Computed values

crystal  symmetry  case  functional  remark  result  experimental value
rhombohedral HfZrCN  No. 160  -  PET-MAD-S 1.6 (machine-learned potential)  -  E_f -1.60 eV atom⁻¹  -
trigonal Pd2HgSe3 (palladium mercury selenide)  No. 164  -  optB86b-vdW  -  calculated band gap 0.00 eV  -
trigonal ScInAlN3 (scandium indium aluminum nitride)  No. 164  -  DFT-PBE  -  static dielectric constant 37.2  -
cubic NiCo2Si (nickel cobalt silicide)  No. 225  -  DFT-PBEsol  -  E_f -0.35 eV atom⁻¹  -
tetragonal ZnSnO2 (zinc tin oxide)  No. 99  -  PBEsol+D3  doubtful: it includes the strain energy of another functional's geometry  E_f -1.17 eV atom⁻¹  -
Si3Ge2Sn  P3m1  +2.4% biaxial strain in the (0001) plane  DFT-PBEsol  -  strain energy per atom 12.73 meV atom⁻¹; mean in-plane stress σ∥ (positive = tensile) 3.511 GPa  -
fluorite-type SrCl2  -  -  DFT-PBEsol  -  calculated band gap 5.04 eV  band gap = 7.5 eV
TaNbCN  P3m1  -  SCAN  doubtful: it includes the strain energy of another functional's geometry  E_f -0.80 eV atom⁻¹  -
monoclinic FeOCl  No. 13  -0.5% axial strain in the [100] direction  LDA+U  -  maximum local spin moment 4.008 μ_B  -
CuAu-ordered GaAlAs2  No. 115  -  DFT-PBE  -  ρ_calc 4.327 g/cm³; average nearest-neighbour interatomic distance 2.483 angstrom; unit cell dimension a 4.063 angstrom; c 5.732 angstrom; mean bond length between the As site and its 4 nearest neighbours 2.486 angstrom  -
cubic BaTiO3  Pm-3m  -  DFT-PBEsol  -  me* 0.55 m_0  BaTiO3 (P4mm): electron mass = 6.5 m_e
orthorhombic Ta2VTiSi4 (tantalum vanadium titanium silicide)  No. 25  shear strain of +4.5% between the [010] and [001] directions  SCAN  -  average DOS within approximately ±0.2 eV of the Fermi level 0.431 states/eV per atom  -
orthorhombic CdBiS2Cl  No. 62  -3% equibiaxial strain in (100)  PET-OMat-S (machine-learned potential)  -  atomic volume 24.2 A^3/atom  unstrained CdBiS2Cl (Pnma): volume = 23.76 Å³/atom (293 K, diffraction)
Mg7PbSe6Te2  Amm2  -  DFT-PBEsol  -  atomic volume 29.2 A^3/atom  -
hexagonal SbTaS4  No. 187  -  rVV10  -  atomic volume 21.8 A^3/atom  -
NbOSe  -  sheet  DFT-PBEsol  -  average DOS within approximately ±0.2 eV of the Fermi level 1.200 states/eV per atom  -
orthorhombic KScTi2O6 (potassium scandium titanium oxide)  No. 25  -  SevenNet-l3i5 (machine-learned potential)  -  atomic volume 12.9 A^3/atom  -
NiAs-type SnCu  -  -  DFT-PBEsol  -  atomic volume 18.3 A^3/atom  volume = 19.33 Å³/atom (diffraction)
monoclinic In6AlSb2As5  No. 8  -  DFT-PBEsol  -  E_f -0.17 eV atom⁻¹  -
GeSi2  Cm  -2% uniaxial strain along [010]  GFN1-xTB (tight binding)  -  atomic volume 22.5 A^3/atom  -
trigonal SnPbSSe  No. 156  -  DFT-PBEsol  -  E_f -0.43 eV atom⁻¹  -
B1 InN  -  in the unit cell of ZrN  PET-MAD-S 1.6 (machine-learned potential)  -  polycrystalline shear modulus in the Voigt-Reuss-Hill approximation 119.0 GPa; Young's modulus E in the Hill approximation 302.0 GPa; c11 341.6 GPa; c12 156.4 GPa; c44 140.6 GPa; ν_VRH 0.269  -
monoclinic Si3CO8  No. 5  -  DFT-PBE  -  me* 0.53 m_0  -
tetragonal HfZr3O8 (hafnium zirconium oxide)  No. 115  -  AM05  -  me* 0.82 m_0  -
high quartz (SiO2)  -  -  rev-vdW-DF2  -  me* 0.53 m_0  SiO2 (amorphous): electron mass = 0.5 m_e (film, tunnelling effective mass, thermally grown thin oxide, Fowler-Nordheim tunnelling)
orthorhombic WMoS3O  No. 44  -  TPSS  doubtful: it includes the strain energy of another functional's geometry  E_f -0.61 eV atom⁻¹  -
cubic Ag2LiScCl6 (silver lithium scandium chloride)  No. 225  -  DFT-PBE  -  atomic volume 23.9 A^3/atom  -
orthorhombic B3P2Sb  No. 44  -  DFT-PBEsol  doubtful: it includes the strain energy of another functional's geometry  E_f -0.10 eV atom⁻¹  -
tetragonal Ru-Ni-Al compound RuNiAl2  No. 123  -  DFT-PBEsol  -  average DOS within approximately ±0.2 eV of the Fermi level 0.350 states/eV per atom; average Fermi velocity 5.330 10⁵ m/s  -
rhombohedral LuGa2AlO6 (lutetium gallium aluminum oxide)  No. 146  -  DFT-r2SCAN  -  softest optical mode frequency at q = 0 (negative if unstable) 142.2 cm^-1  -
GaAlSbBi  P3m1  +0.75% biaxial strain in the (0001) plane  DFT-PBE  without LO-TO splitting  highest Γ-point phonon frequency 297 cm^-1  -
La3ScBr3  Pm-3m  -  DFT-PBEsol  -  average DOS within approximately ±0.2 eV of the Fermi level 1.093 states/eV per atom  -